Computed values

## YbMn2Sn2 [I4/mmm]
DFT-PBEsol results
remark: not the ground state
volume: 20.1 Å3/atom

## BaCuSb [P6_3/mmc, hexagonal]
CHGNet 0.3.0+D3(BJ) (machine-learned potential) results
volume: 28.0 Å3/atom

## Ba2UNiO6 [Fm-3m, cubic]
DFT-r2SCAN results
volume: 14.5 Å3/atom

## VRh3 [Pm-3m], +0.8% biaxial strain in the (111) plane
TM results
volume: 13.6 Å3/atom
measured: unstrained VRh3 (Pm-3m): volume = 13.66 Å³/atom (diffraction)

## Cu4AgAl5 [P4/mmm, tetragonal], -2.4% axial strain in the [110] direction
DFT-HSE06 results
volume: 14.0 Å3/atom

## spinel MgTi2O4, biaxial ε_∥ = -3.6%, (111) plane
SOGGA results
volume: 10.3 Å3/atom

## Zr2TiSi2 [P4/mbm, tetragonal]
PET-OMAD-S (machine-learned potential) results
volume: 17.2 Å3/atom

## thortveitite (Sc2Si2O7) [C2/m]
rigid-ion Morse (force field) results
volume: 11.7 Å3/atom
measured: volume = 11.47 Å³/atom (diffraction)

## B2 CoGa [Pm-3m, cubic]
DFT (LDA) results
volume: 11.2 Å3/atom
measured: volume = 11.98 Å³/atom (diffraction)

## LaYIr2Zn [Pmmn, orthorhombic], under 3 GPa pressure
BEEF-vdW results
volume: 21.0 Å3/atom

## PuIn3 [Pm-3m, cubic]
DFT-HSE06 results
remark: not the ground state
volume: 25.1 Å3/atom

## ordered Cd0.2Mg0.8S0.4Se0.6 [Imm2, orthorhombic]
r2SCAN0 results
volume: 25.1 Å3/atom